Simulation summary

According to GGA-PBEsol, TaNb<sub>2</sub>N<sub>3</sub> (P4/mmm, No. 123) has a unit cell dimension a of 4.189 Å, a c-axis length of 4.277 Å, a crystal density of 9.044 g/cm^3 and an average distance from each atom to its closest neighbor of 2.095 Å.
At the r²SCAN level, Hf<sub>2</sub>Zr<sub>2</sub>O (P-3m1, No. 164) shows a unit cell dimension a of 3.223 Å, a c-axis length of 10.42 Å, a crystal density of 9.842 g/cm^3 and an average distance from each atom to its closest neighbor of 2.623 Å.
At the r²SCAN level, InGaPSb (Pmm2, No. 25) (biaxially strained by +1% in the (100) plane) shows a unit cell dimension a of 4.181 Å, a cell length b of 4.309 Å, a c-axis length of 6.118 Å, a crystal density of 5.081 g/cm^3, an average distance from each atom to its closest neighbor of 2.540 Å and a smallest first-neighbour distance of gallium of 2.459 Å.
According to r²SCAN, ZrCu3 (P63/mmc) has a unit cell dimension a of 5.651 Å, a c-axis length of 4.186 Å, a crystal density of 8.086 g/cm^3 and an average distance from each atom to its closest neighbor of 2.582 Å.
At the r²SCAN level, Mg<sub>2</sub>Pd<sub>2</sub>Al (Immm, No. 71) (uniaxially strained by +1% along [001]) shows a unit cell dimension a of 4.006 Å, a cell length b of 5.535 Å, a c-axis length of 7.859 Å, a crystal density of 5.497 g/cm^3, an average distance from each atom to its closest neighbor of 2.590 Å and a smallest first-neighbour distance of aluminum of 2.457 Å.
In the lab, PbTe (Fm-3m) shows a = 6.462 Å (cubic, 299 K) and a density of 8.16 g/cm³ (altaite, 293 K). At the r²SCAN level, rock-salt PbTe (Fm-3m, No. 225) shows a unit cell dimension a of 6.535 Å, a crystal density of 7.969 g/cm^3, an average distance from each atom to its closest neighbor of 3.267 Å, a smallest first-neighbour distance of tellurium of 3.267 Å and a longest Te bond length in the first coordination shell of 3.267 Å.
At the HSE level, Cs4AuBr3 (Cmmm) shows a unit cell dimension a of 10.44 Å, a cell length b of 14.75 Å, a c-axis length of 5.213 Å, a crystal density of 4.005 g/cm^3 and an average distance from each atom to its closest neighbor of 3.678 Å.
According to r²SCAN, CsAlTe2 (C2/c) has a unit cell dimension a of 8.320 Å, a cell length b of 13.47 Å, a c-axis length of 6.570 Å, a crystal density of 4.091 g/cm^3, an average distance from each atom to its closest neighbor of 2.975 Å and a β (conventional cell) of 113.7 degrees.
At the HSE level, MgHg<sub>2</sub>Zn<sub>3</sub>Te<sub>6</sub> (P3m1, No. 156) shows a unit cell dimension a of 4.473 Å, a c-axis length of 22.09 Å, a crystal density of 6.019 g/cm^3, an average distance from each atom to its closest neighbor of 2.715 Å, a smallest first-neighbour distance of mercury of 2.799 Å and a longest Hg bond length in the first coordination shell of 2.821 Å.
At the r²SCAN level, CdHgZn<sub>5</sub>Te<sub>7</sub> (R3m, No. 160) shows a unit cell dimension a of 4.407 Å, a c-axis length of 75.99 Å, a crystal density of 5.975 g/cm^3 and an average distance from each atom to its closest neighbor of 2.671 Å.
According to r²SCAN, SrPtAl<sub>2</sub>Si (I4mm, No. 107) has a unit cell dimension a of 4.229 Å, a c-axis length of 10.98 Å, a crystal density of 6.170 g/cm^3 and an average distance from each atom to its closest neighbor of 2.635 Å.
According to r²SCAN, Fr<sub>2</sub>PdH<sub>6</sub> (Fm-3m, No. 225) has a unit cell dimension a of 9.175 Å, a crystal density of 4.804 g/cm^3, an average distance from each atom to its closest neighbor of 2.004 Å, a smallest first-neighbour distance of hydrogen of 1.630 Å and a longest H bond length in the first coordination shell of 1.630 Å.
According to r²SCAN, RbHS (Cmcm, No. 63) (biaxially strained by +2% in the (001) plane) has a unit cell dimension a of 5.062 Å, a cell length b of 7.350 Å, a c-axis length of 8.599 Å, a crystal density of 2.461 g/cm^3, an average distance from each atom to its closest neighbor of 2.010 Å and a smallest first-neighbour distance of sulfur of 1.347 Å.
As measured, unstrained SiC (27R, R3m) has a = 3.08, c = 68 Å and a density of 3.21 g/cm³. At the HSE level, 27R-SiC (R3m, No. 160) (uniaxially strained by -3% along [1-100]) shows a unit cell dimension a of 3.010 Å, a c-axis length of 68.02 Å, a crystal density of 3.307 g/cm^3, an average distance from each atom to its closest neighbor of 1.853 Å, a smallest first-neighbour distance of silicon of 1.852 Å and a longest Si bond length in the first coordination shell of 1.888 Å.
At the r²SCAN level, HfMoGe (Pnma, No. 62) (biaxially strained by +1.5% in the (100) plane) shows a unit cell dimension a of 6.894 Å, a cell length b of 3.583 Å, a c-axis length of 8.440 Å, a crystal density of 11.06 g/cm^3, an average distance from each atom to its closest neighbor of 2.641 Å and a smallest first-neighbour distance of molybdenum of 2.582 Å.
At the r²SCAN level, GaBP2 (P-4m2) (+1% uniaxial strain along [001]) shows a unit cell dimension a of 3.480 Å, a c-axis length of 5.195 Å, a crystal density of 3.761 g/cm^3, an average distance from each atom to its closest neighbor of 2.116 Å, a smallest first-neighbour distance of gallium of 2.299 Å and a longest Ga bond length in the first coordination shell of 2.299 Å.
According to r²SCAN, Ba<sub>2</sub>AuCu (R3m, No. 160) (uniaxially strained by +2.4% along [1-100]) has a unit cell dimension a of 4.689 Å, a c-axis length of 24.80 Å, a crystal density of 5.742 g/cm^3, an average distance from each atom to its closest neighbor of 3.011 Å, a smallest first-neighbour distance of gold of 2.673 Å and a longest Au bond length in the first coordination shell of 2.710 Å.
According to r²SCAN, Sc3As2S (P-3m1) (+2.4% biaxial strain in the (0001) plane) has a unit cell dimension a of 3.907 Å, a c-axis length of 9.172 Å, a crystal density of 4.339 g/cm^3, an average distance from each atom to its closest neighbor of 2.715 Å, a smallest first-neighbour distance of sulfur of 2.724 Å and a longest S bond length in the first coordination shell of 2.724 Å.
According to r²SCAN, Zn<sub>2</sub>SnGeN<sub>4</sub> (I-4, No. 82) (uniaxially strained by -0.5% along [001]) has a unit cell dimension a of 4.655 Å, a c-axis length of 9.120 Å, a crystal density of 6.353 g/cm^3, an average distance from each atom to its closest neighbor of 1.938 Å, a smallest first-neighbour distance of zinc of 2.034 Å and a longest Zn bond length in the first coordination shell of 2.058 Å.
Experimentally, Hf2CS (P63/mmc) has a = 3.36, c = 11.99 Å (MAX phase). According to r²SCAN, Hf<sub>2</sub>CS MAX phase (P6<sub>3</sub>/mmc, No. 194) has a unit cell dimension a of 3.378 Å, a c-axis length of 12.02 Å, a crystal density of 11.21 g/cm^3 and an average distance from each atom to its closest neighbor of 2.381 Å.
At the r²SCAN level, MgAgCl<sub>3</sub> (P-31m, No. 162) shows a unit cell dimension a of 6.623 Å, a c-axis length of 6.102 Å, a crystal density of 3.418 g/cm^3 and an average distance from each atom to its closest neighbor of 2.500 Å.
According to r²SCAN, PtPdAg<sub>4</sub> (Pmmm, No. 47) has a unit cell dimension a of 2.833 Å, a cell length b of 4.079 Å, a c-axis length of 8.524 Å, a crystal density of 12.36 g/cm^3 and an average distance from each atom to its closest neighbor of 2.820 Å.
At the r²SCAN level, In<sub>2</sub>AlGaB<sub>2</sub>N<sub>6</sub> (P1, No. 1) (at 1.5 GPa) shows a unit cell dimension a of 5.221 Å, a cell length b of 5.294 Å, a c-axis length of 5.549 Å, a crystal density of 5.411 g/cm^3, an average distance from each atom to its closest neighbor of 1.630 Å and a smallest first-neighbour distance of aluminum of 1.826 Å.
At the r²SCAN level, Si2CGe (Fmm2) (-2.4% uniaxial strain along [001]) shows a unit cell dimension a of 3.508 Å, a cell length b of 8.915 Å, a c-axis length of 8.264 Å, a crystal density of 3.619 g/cm^3, an average distance from each atom to its closest neighbor of 1.952 Å and a smallest first-neighbour distance of silicon of 1.920 Å.
At the r²SCAN level, YWO<sub>4</sub> (Cmmm, No. 65) (biaxially strained by -3% in the (001) plane) shows a unit cell dimension a of 6.596 Å, a cell length b of 6.733 Å, a c-axis length of 3.373 Å, a crystal density of 7.465 g/cm^3, an average distance from each atom to its closest neighbor of 1.982 Å and a smallest first-neighbour distance of oxygen of 1.863 Å.
As measured, LiMoO2 (R-3m) at ambient pressure has a = 2.866, c = 15.474 Å (neutron powder diffraction). At the r²SCAN level, layered LiMoO<sub>2</sub> (R-3m, No. 166) (at 6 GPa) shows a unit cell dimension a of 2.745 Å, a c-axis length of 15.84 Å, a crystal density of 6.503 g/cm^3, an average distance from each atom to its closest neighbor of 2.040 Å, a smallest first-neighbour distance of lithium of 2.018 Å and a longest Li bond length in the first coordination shell of 2.018 Å.
Experiment gives unstrained K3VO4 (β, I-42m) a = 5.93, c = 8.11 Å (powder, X-ray diffraction). According to r²SCAN, K<sub>3</sub>VO<sub>4</sub> (I-42m, No. 121) (biaxially strained by +2% in the (001) plane) has a unit cell dimension a of 5.707 Å, a c-axis length of 9.945 Å, a crystal density of 2.381 g/cm^3, an average distance from each atom to its closest neighbor of 2.073 Å, a smallest first-neighbour distance of oxygen of 1.721 Å and a longest O bond length in the first coordination shell of 1.721 Å.
At the r²SCAN level, InGaAlN<sub>3</sub> (Cm, No. 8) (biaxially strained by +0.8% in the (010) plane) shows a unit cell dimension a of 10.94 Å, a cell length b of 3.234 Å, a c-axis length of 4.666 Å, a crystal density of 5.642 g/cm^3, an average distance from each atom to its closest neighbor of 1.950 Å and a smallest first-neighbour distance of aluminum of 1.889 Å.
According to r²SCAN, Bi2VSbO8 (I-4) (at 5 GPa) has a unit cell dimension a of 5.196 Å, a c-axis length of 11.35 Å, a crystal density of 7.790 g/cm^3, an average distance from each atom to its closest neighbor of 1.898 Å, a smallest first-neighbour distance of bismuth of 2.349 Å and a longest Bi bond length in the first coordination shell of 2.508 Å.
At the r²SCAN level, MnCo2Pd (P4mm) (at 9 GPa) shows a unit cell dimension a of 2.720 Å, a c-axis length of 6.591 Å, a crystal density of 9.510 g/cm^3, an average distance from each atom to its closest neighbor of 2.453 Å, a smallest first-neighbour distance of cobalt of 2.339 Å and a longest Co bond length in the first coordination shell of 2.965 Å.
According to GGA-PBEsol, Cs<sub>2</sub>SCl<sub>6</sub> (Fm-3m, No. 225) has a unit cell dimension a of 10.16 Å, a crystal density of 3.235 g/cm^3 and an average distance from each atom to its closest neighbor of 2.602 Å.
According to r²SCAN, ordered Si<sub>0.5</sub>Ge<sub>0.25</sub>Sn<sub>0.25</sub> (Fmm2, No. 42) (at 2 GPa) has a unit cell dimension a of 4.018 Å, a cell length b of 9.595 Å, a c-axis length of 10.25 Å, a crystal density of 4.162 g/cm^3, an average distance from each atom to its closest neighbor of 2.425 Å and a smallest first-neighbour distance of tin of 2.567 Å.